## SrAl3B (space group P-1)
r2SCAN results
calculated density: 2.96 g/cc
ΔE vs. competing phases: 224 meV atom⁻¹
energy of cohesion: 3.85 eV per atom
D(E_F): 0.42 per eV per atom

## Co4GeSi (space group Pmn21), double counting: fixed, bands: pbesol, kelvin: 600
PBEsol+DMFT at 600 K with a fixed double counting results
spectral weight on magnetic ions normalised to the total at the poorer edge of the DMFT energy gap, assigned 0 if there is no gap or a broad band sets it: 0.00 %

## IrPtSnSiSb (space group Pc), no spin
r²SCAN+rVV10 results
calculated density: 11.14 g/cc
energy of cohesion: 5.51 eV per atom
D(E_F): 0.28 per eV per atom

## thallium mercury telluride Tl2Hg3Te4 (space group C2/c, #15)
PBEsol results
formation enthalpy: -0.17 eV per atom

## strontium gallium oxide Sr3GaO2 (space group Pmmn, #59)
r2SCAN results
calculated density: 4.71 g/cc
ΔE vs. competing phases: 54 meV atom⁻¹
energy of cohesion: 4.41 eV per atom
D(E_F): 0.19 per eV per atom

## cesium lead tin telluride Cs6Pb3SnTe (space group P63mc, #186)
r²SCAN+rVV10 results
theoretical E_gap: 1.16 eV

## barium yttrium magnesium carbide BaY2Mg2C3 (space group R-3m, #166)
r2SCAN results
calculated density: 4.33 g/cc
ΔE vs. competing phases: 479 meV atom⁻¹
energy of cohesion: 4.42 eV per atom
D(E_F): 0.60 per eV per atom

## strontium nickel iridium oxide Sr2NiIrO6 (space group P21/c, #14)
r²SCAN+U results
formation enthalpy: -2.01 eV per atom

## Co5Si3 (space group P63/mcm), double counting: fixed, bands: pbesol, kelvin: 600
PBEsol+DMFT at 600 K with a fixed double counting results
spectral weight on magnetic ions normalised to the total at the poorer edge of the DMFT energy gap, assigned 0 if there is no gap or a broad band sets it: 0.00 %

## YSbSe4 (space group P21/m, #11)
r²SCAN+rVV10 results
magnetic moment: 0.00 μ_B/atom

## CuPd2F6 (space group P21/c)
r2SCAN results
calculated density: 5.52 g/cc
ΔE vs. competing phases: 22 meV atom⁻¹
energy of cohesion: 3.46 eV per atom

## CuBS2 (space group Pmc21, #26)
HSE06 results
theoretical E_gap: 2.29 eV
measured: CuBS2 (I-42d): band gap = 3.61 eV (powder, UV-Vis diffuse reflectance)

## indium tin antimonide InSn3Sb (space group Imma, #74), (011) surface
r²SCAN+rVV10 results
remark: perhaps lowered by a distortion
surface formation energy: 0.68 J/m2

## CaScCH (space group P63mc, #186)
r2SCAN results
magnetic moment: 0.00 μ_B/atom

## barium lead germanide BaPbGe (space group P2/m, #10), start: HSE06
G₀W₀@HSE06 with spin-orbit coupling results
energy margin of the topological classification (G0W0): 0.16 eV
signed inversion gap at the G0W0 level (negative when bands are inverted): -2.40 eV
lasting inversion energy E_inv at the G_0W_0 level: -0.16 eV

## brunogeierite (Fe2GeO4)
r²SCAN+U results
volume: 10.7 A^3/atom
measured: volume = 10.63 Å³/atom (diffraction)

## intermetallic CrRu4Ga2Al (space group P4/mmm, #123), (100) surface
r2SCAN results
surface formation energy: 2.23 J/m2

## Cs14(Te3)(PO4)4 (space group P1)
an optimally tuned hybrid (PBE-based, with a spin-orbit correction) results
theoretical difference between the minimum direct gap and the fundamental gap with the optimally tuned hybrid functional: 0.26 eV

## nickel gold selenide Ni2Au2Se5 (space group P21/m, #11)
r²SCAN+rVV10 results
volume: 20.3 A^3/atom

## Ca3LaNi2Co2N4 (space group Cmm2)
r2SCAN results
magnetic moment: 0.09 μ_B/atom

## MgAl2SiO6 (space group P21/c, #14)
r2SCAN results
calculated density: 3.48 g/cc
ΔE vs. competing phases: 44 meV atom⁻¹
energy of cohesion: 6.21 eV per atom

## copper tungsten oxide CuWO4 (space group C2/c, #15)
r²SCAN+U results
E(lowest non-altermagnetic order) − E(lowest altermagnetic order): -1.4 meV per magnetic atom

## Mo4CP2 (space group Pbam, #55), (110) surface
r2SCAN results
surface formation energy: 1.83 J/m2

## zinc titanium nitride ZnTiN2 (space group Pmc21, #26), nonmagnetic calculation
r2SCAN results
calculated density: 4.91 g/cc
energy of cohesion: 4.99 eV per atom